1. Ag<sub>2</sub>Bi<sub>2</sub>O<sub>2</sub>SSe (No. 99): HSE06+D3 computed lowest direct band-gap energy E<sub>dir</sub> 1.547 eV
2. Au<sub>2</sub>N<sub>2</sub>C<sub>2</sub>SO (No. 6): HSE06+D3(BJ) computed lowest direct band-gap energy E<sub>dir</sub> 3.008 eV, m<sub>h</sub>* (harmonic average over directions) 0.907 mₑ
3. Ba<sub>2</sub>HfSe<sub>4</sub> (No. 11), +2.25% shear deformation between [100] and [010]: DFT-HSE06 computed lowest direct band-gap energy E<sub>dir</sub> 3.002 eV, total energy per atom referenced to zero strain 0.039 meV/atom, τ 0.022 GPa
4. Cs<sub>2</sub>TaOBr<sub>5</sub> (No. 107), under 6 GPa: ωB97X computed lowest direct band-gap energy E<sub>dir</sub> 7.454 eV
5. C<sub>2</sub>H<sub>4</sub>N<sub>4</sub> (No. 14), under 1 GPa: evGW0@PBEsol computed lowest direct band-gap energy E<sub>dir</sub> 7.999 eV
6. wolframite-type ScNbO4 (P2/c): DFT-PBEsol computed lowest direct band-gap energy E<sub>dir</sub> 3.573 eV [experiment: band gap 4.8 eV (monoclinic wolframite-type, powder, UV-vis diffuse reflectance)]
7. WSnO4 (Pnna): HSEsol computed lowest direct band-gap energy E<sub>dir</sub> 2.175 eV [experiment: WSnO4 (β, cubic, P213): band gap 2.6 eV]
8. GeSi<sub>2</sub>O<sub>6</sub> (No. 21), (001) biaxial strain, ε<sub>∥</sub> = +1.6%, ε<sub>⊥</sub> = 0: HSE06@PBE computed lowest direct band-gap energy E<sub>dir</sub> 6.545 eV
9. CsGaBr<sub>6</sub> (No. 1): DFT-r2SCAN computed lowest direct band-gap energy E<sub>dir</sub> 2.593 eV
10. PSiF<sub>7</sub> (No. 2): B3LYP computed lowest direct band-gap energy E<sub>dir</sub> 5.581 eV
11. CdZn<sub>3</sub>SnO<sub>6</sub> (No. 160), +4.5% shear deformation between [1-100] and [0001]: DFT-HSE06 computed lowest direct band-gap energy E<sub>dir</sub> 1.298 eV
12. MgAu<sub>2</sub>SiSe<sub>4</sub> (No. 121): DFT-HSE06 computed lowest direct band-gap energy E<sub>dir</sub> 0.860 eV, m<sub>h</sub>* (harmonic average over directions) 0.251 mₑ